Computed values

KSiH3 in P21/m, on the lattice of RbSiH3; DFT-r2SCAN; calculated band-gap energy 2.5 eV
Y2SiMoO8 in I-4; DFT-HSE06; calculated band-gap energy 3.7 eV
4H-carborundum, (10-10)-plane biaxial strain: +1%, cell clamped out of plane; DFT-r2SCAN; calculated band-gap energy 2.5 eV; vs experimental value: unstrained SiC (4H, P63mc): band gap 3.25 eV (300 K)
RbNaZnO2 in C2/c; DFT-HSE06; calculated band-gap energy 3.4 eV
WC-type hafnium monosulfide, biaxially strained by -2.4% in the (11-20) plane; MS2; calculated band-gap energy 0.0 eV
RuIn₂ in Fddd; MS1; calculated band-gap energy 0.0 eV
AgAlSe2 in P-4m2; DFT-HSE06; calculated band-gap energy 1.8 eV; vs experimental value: AgAlSe2 (I-42d): band gap 2.55 eV
K₄SeSO₆ in P3m1; GW (G0W0 from HSE06); calculated band-gap energy 7.7 eV
La₂PtCuC in P4/mmm, in the unit cell of La₂CoCuC; optB88-vdW; calculated band-gap energy 0.0 eV
Ag₂Ru₅ in I4/mmm; AM05; calculated band-gap energy 0.0 eV
Hf₄Fe in I4/m, 6 GPa; DFT (LDA); calculated band-gap energy 0.0 eV
In₃GaAsBi₃ in R3m, in the unit cell of In₃GaAsSb₃; TASK; calculated band-gap energy 0.0 eV